DFT results

We ran HSE06 on Ag1 K1 Se1 in P63/mmc and found that its calculated band-gap energy is 1.05 eV.

When Al1 Ga1 N3 Sc1 in P3m1 (under uniaxial strain of +1% in the [1-100] direction, other dimensions fixed) is calculated with HSE06, the calculated band-gap energy is 2.50 eV.

When Au1 Ir1 Pd1 Ti1 in I-4m2 is calculated with WC, the calculated band-gap energy is 0.00 eV.

We ran HISS on Ta2TiWSi4 in Pmm2 and found that its calculated band-gap energy is 0.00 eV.

When Cd1 O4 S1 in Cmcm is calculated with LDA, the calculated band-gap energy is 3.18 eV.

In the lab, unstrained AlN (zincblende, F-43m) shows a band gap of 5.4 eV (298 K). When cubic AlN in F-43m ([001], [110] shear strain component = +2.4%) is calculated with mBJ, the calculated band-gap energy is 4.72 eV.

We ran optPBE-vdW on Cu2 Ga1 Te4 Y1 in P2/m and found that its calculated band-gap energy is 0.00 eV.

We ran LDA on Al3 Ni1 Ru2 in P-3m1 (ε_biax = +4.5% in the (0001) plane) and found that its calculated band-gap energy is 0.00 eV.

When Y2Sc2AlN5 in R3m is calculated with GW (G₀W₀@r2SCAN), the calculated band-gap energy is 0.85 eV.

We ran HSE12 on NaSnH in P21/m and found that its calculated band-gap energy is 0.47 eV.

We ran PBEsol+U on Br1 Cl5 Cs2 Pu1 in Cm and found that its calculated band-gap energy is 1.53 eV.

We ran HISS on Al3 In3 P5 Sb1 in Cm and found that its calculated band-gap energy is 1.93 eV.

When Pb3 S3 Se1 Zn1 in R3m is calculated with r2SCAN+rVV10+SOC, the calculated band-gap energy is 0.25 eV.

We ran optB88-vdW on Hf3S4Se2 in Cm and found that its calculated band-gap energy is 0.81 eV.

We ran SCAN on B3 In1 N4 in P-4m2 and found that its calculated band-gap energy is 1.85 eV.

Experiment gives unstrained Ag3 P1 S4 (Pmn21) a band gap of 2.43 eV (powder, diffuse reflectance). When Ag3 P1 S4 in Pmn21 (ε_biax = +1.5% in the (001) plane) is calculated with HSE06, the calculated band-gap energy is 2.19 eV.

We ran HSE06 on MoVS4 in P-6m2 (remark: doubtful) and found that its calculated band-gap energy is 0.23 eV.

We ran HSE06 on Cu2 Sc1 Y1 in Fm-3m and found that its calculated band-gap energy is 0.00 eV.

When ScInZr2C4 in Cmmm is calculated with HSE06, the calculated band-gap energy is 0.00 eV.

We ran HISS+SOC on B2 Ga1 La2 N2 Ni1 in P-4m2 and found that its calculated band-gap energy is 0.00 eV.

When Hf1 O1 Sn1 in P3m1 is calculated with r2SCAN+rVV10, the calculated band-gap energy is 0.00 eV.

We ran HSE06 on Br2 F2 K1 Rb1 in Cmcm (ε_biax = -1.5% in the (100) plane) and found that its calculated band-gap energy is 3.44 eV.

When Ba1 S4 Sr3 in P4/mmm is calculated with ωB97X, the calculated band-gap energy is 7.94 eV.

When Sc2HfO in P63/mmc is calculated with r2SCAN, the calculated band-gap energy is 0.00 eV.